1. As4 Ga5 Sb1(010) surface (space group Cm, No. 8), 8.2 Å thick: DFT-PBEsol specific surface energy 0.6 J/m^2
2. silica (SiO2) (space group P21, No. 4): Tersoff (force field) V/N 16 Å^3/atom [experimental value: SiO2 (P3221): volume 12.57 Å³/atom (diffraction)]
3. Au1 Cu1 Sn1, (001) thin film, thickness ~13 Å, Si replacing the outermost Sn atoms: WC (remark: doubtful) DOS near EF (about ±0.2 eV) 0.323 states/eV per atom
4. CuAu-ordered InGaP2 (space group P-4m2, No. 115), Si_Ga defect, with 25% silicon: DFT-r2SCAN calculated largest energy gap near the Fermi level 0.942 eV, calculated gap between the highest occupied and lowest unoccupied levels 0.000 eV [experimental value: undoped Ga0.5In0.5P (alloy, F-43m): band gap 1.9 eV (298 K, direct, disordered, lattice-matched to GaAs, spectroscopic ellipsometry)]
5. Al1 O6 Y3 (space group Cm, No. 8): DFT-PBEsol V/N 14 Å^3/atom
6. Ga (space group Cmce), (010) surface, 3.9 Å film: PBE+rVV10L vacuum work function 4.1 eV [experimental value: Ga (Cmce): work function 4.1 eV]
7. Al1 Ga1 In6 N8 (space group P3m1, No. 156), neutral V_N defect (site 1 of 4), 32 atoms per supercell: DFT-PBEsol mean radial shift ⟨Δr⟩ of the defect's first neighbours (negative if inward) -0.014 Å, maximum host-atom displacement Δr_max 0.321 Å
8. Hf3 N5 Zr2 (space group Immm, No. 71): LDA (VWN) DOS near EF (about ±0.4 eV) 0.302 states/eV per atom
9. Pb1 Sb2 Te4, Ag_Pb defect in a sheet, 1 in every 4 substituted: MS2 vacuum work function 5.0 eV
10. S1 Se1 Sn1 (space group C2/m, No. 12), 2D form, 1-layer slab: DFT (LDA) calculated energy band gap 0.8 eV [experimental value: S1 Se1 Sn1 (alloy, P-3m1): band gap 1.59 eV (nanostructure, diffuse reflectance)]
11. Mo2Se3Te (space group Cm), sheet, 1 layer: HSE06@PBE calculated min. direct gap 1.961 eV [experimental value: Mo2Se3Te (alloy, P63/mmc): optical gap 1.42 eV (1 layer, photoluminescence peak)]
12. yttrium tantalate (YTaO4) (space group P21, No. 4), (001) face, 10.6 Å thick: DFT-PBEsol VBM depth below vacuum 3.6 eV